Simulation summary

| Formula | Space group | Method | Result | experimental value |
|---|---|---|---|---|
| MnAu3 | I4/mmm | DFT (PBE) | density 15.54 g/cc; E_compound − E_competing phases 21 meV atom⁻¹; atomisation energy per atom 3.32 eV atom⁻¹; electronic DOS g(EF) 0.44 per eV per atom | - |
| Ag2SnTe2 | P-3m1 | HSE06 hybrid DFT | computed bandgap 0.8 eV | - |
| Ta2WBC | Cmcm | r2SCAN meta-GGA | ΔHf -0.6 eV atom⁻¹ | - |
| Ag2ZnF4 | I4/mmm | r2SCAN+rVV10 | net magnetic moment μ 0.0 Bohr magnetons per atom | - |
| EuMgGa | Pnma | r2SCAN meta-GGA | B0 40 GPa | - |
| PtPb2 | Pa-3 | r2SCAN meta-GGA | ΔHf -0.2 eV atom⁻¹ | - |
| CaGeO3 | C2/c | the RPA on formation and cohesion (on PBEsol's orbitals) | RPA formation energy -2.53 eV atom⁻¹; atomisation energy per atom within the random phase approximation (RPA) 5.01 eV atom⁻¹ | CaGeO3 (P-1): formation enthalpy = -1280 kJ/mol (298 K, thermochemical tables) |
| SrOsOF4 | C2/c | r2SCAN meta-GGA | current spin polarization P (maximized over direction) 0.0 %; maximum altermagnetic spin splitting 0.00 eV; average altermagnetic spin splitting 0.000 eV; E(lowest non-altermagnetic order) − E(lowest altermagnetic order) -0.3 meV per magnetic atom | - |
| KNO3-III | - | r2SCAN meta-GGA | average volume per atom 15 Å3/atom | volume = 15.92 Å³/atom (diffraction) |
| FeOs3 | P63/mmc | r2SCAN meta-GGA | computed bandgap 0.0 eV | - |
| Co18In | R-3 | the learned potential PET-OMATPES, at its own relaxed structure and not DFT's | equilibrium volume predicted by a machine-learned interatomic potential 11.32 Å3/atom; ML-potential energy of formation for structures optimised with the same potential 0.040 eV atom⁻¹; ΔE_MLIP vs. competing phases (all phases MLIP-relaxed) 42 meV atom⁻¹ | - |
| Nb5VSn2 | P-4m2 | DFT (PBE) | B0 159 GPa | - |